Simulation summary

According to r2SCAN meta-GGA, Mg3Mo2O9 (Pnma, No. 62) has a bulk modulus K of 58 GPa.
According to r2SCAN+rVV10, ordered Ga0.5Al0.5As (Pca2_1, No. 29) has a net spin moment of 0.00 μ_B/atom.
According to HSE06 hybrid DFT, MgMo3Se4 (P1, No. 1) has a theoretical VBM–CBM gap of 1.77 eV.
At the r2SCAN meta-GGA level, LiSrYMg3N4 (Pc, No. 7) shows a ρ_calc of 3.92 g/cc, an E_compound − E_competing phases of 60 meV atom⁻¹ and an E_coh per atom of 4.18 eV per atom.
At the r2SCAN meta-GGA level, B2 MgRh shows a volume per atom of 14.7 Å³/atom. When it is measured, the volume is 14.88 Å³/atom (diffraction).
At the r2SCAN+rVV10 level, K4SnS4 (P21) (no spin) shows a volume per atom of 29.1 Å³/atom.
At the HSE06 hybrid DFT level, BaTi4O9 (Pmmn) shows a theoretical minimum vertical gap between the valence and conduction bands of 4.69 eV and a theoretical band-gap energy (incl. SOC) of 4.43 eV. In the lab, it shows a band gap of 3.7 eV.
According to r2SCAN meta-GGA, a kyanite-type Al2GeO5(001) slab has an ionisation energy of 7.41 eV.
According to r2SCAN meta-GGA, CuScNb7TcO21 (P1) has a volume per atom of 11.1 Å³/atom.
According to r2SCANh, Cu3AsS4 (Pmn2_1, No. 31) has a volume per atom of 18.1 Å³/atom. As measured, it has a volume of 18.37 Å³/atom (diffraction).
According to r2SCAN+rVV10, the (001) surface of Mg4Sn11Te16 (P4/mmm) has an electron work function of 5.05 eV.
According to r2SCAN+rVV10, As2S3 (Pmn2_1, No. 31) has a volume per atom of 26.3 Å³/atom. Measurements on As2S3 (P21/c) find a volume of 23.14 Å³/atom (diffraction).
According to HSE06 hybrid DFT, AgCu2AsS4 (I-4, No. 82) has a theoretical VBM–CBM gap of 1.22 eV.
At the the study of adsorption in HSE06+D4 (starting from r2SCAN's structures) level, the (100) surface of K2MgSnO4 (I-4) shows an E_ads(H) from HSE06+D4 of 0.21 eV.
At the r2SCAN+U+rVV10 level, CuReO4 (Fd-3m, No. 227) shows a net spin moment of 0.00 μ_B/atom.
According to r2SCAN meta-GGA, CsAgZrS3 (P2_1/m, No. 11) has a bulk modulus K of 34 GPa.
At the r2SCAN meta-GGA level, Li4Mg5Zn16Se21Cl4 (I-4m2, No. 119) shows a ΔE_f of -1.11 eV per atom.
At the r2SCAN meta-GGA level, PbZrO3 (Pnma, No. 62) shows a shear modulus μ of 71 GPa and a Young's modulus of 186 GPa.
According to r2SCAN+rVV10, BaSrNi2O6 (P-6m2, No. 187) has a ΔE_f of -2.00 eV per atom.
At the r2SCAN meta-GGA level, Ti3Mo2GeC4 (P6_3/mmc, No. 194) shows a net spin moment of 0.00 μ_B/atom.
At the a learned potential, on a structure that the potential relaxed and DFT didn't level, CsMgH3 (Cmcm, No. 63) shows a MLIP-relaxed volume (no DFT relaxation) of 16.04 Å³/atom, a MLFF formation energy E_form of the MLFF-optimised structure without DFT re-optimisation of -0.254 eV per atom and a MLP-predicted formation energy with respect to competing phases for a structure relaxed by the MLP only, without DFT of 73 meV atom⁻¹.
At the r2SCAN meta-GGA level, the (012) surface of MgZn7Sc4Ti8Ta4O40 (P2) shows an E_surf of 0.92 J m-2.
According to r2SCAN meta-GGA, YBiO4 (I4_1/amd, No. 141) has a net spin moment of 0.00 μ_B/atom.
At the HSE06 hybrid DFT level, In4SeS4 (Cm, No. 8) shows a theoretical minimum vertical gap between the valence and conduction bands of 1.75 eV and a theoretical band-gap energy (incl. SOC) of 1.18 eV.
According to r2SCAN meta-GGA, AcTcGe3 (Pm-3n, No. 223) (remark: the magnetic order is undecided) has a net spin moment of 0.02 μ_B/atom.
According to r2SCAN+rVV10, LaAc4Mg2AlSi2N10 (P2_1/m, No. 11) has a shear modulus μ of 67 GPa and a Young's modulus of 173 GPa.
At the HSE06 hybrid DFT level, Cs2Cu2MgI6 (P21/m) shows a theoretical minimum vertical gap between the valence and conduction bands of 3.26 eV and a theoretical band-gap energy (incl. SOC) of 3.16 eV.
According to r2SCAN+rVV10, RbSc8Cl8 (R-3m, No. 166) has a shear modulus μ of 15 GPa and a Young's modulus of 39 GPa.
At the r2SCAN+U level, beta-Cu3Fe4V6O24 shows a shear modulus μ of 44 GPa and a Young's modulus of 115 GPa.
At the r2SCAN meta-GGA level, MnCo10Al9 (P1) shows a net spin moment of 0.00 μ_B/atom.
According to r2SCAN meta-GGA, LaAcCoAlO6 (P21/m) (no spin) has a volume per atom of 11.2 Å³/atom.
According to r2SCAN meta-GGA, Y2TiN2Se2 (I4_1/acd, No. 142) has a volume per atom of 17.4 Å³/atom.